First-principles data

r2SCAN+rVV10 gives antiperovskite La3InN a V/N of 26.9 A^3/atom. Experimentally, La3InN (Pm-3m) has a volume of 26.96 Å³/atom (diffraction).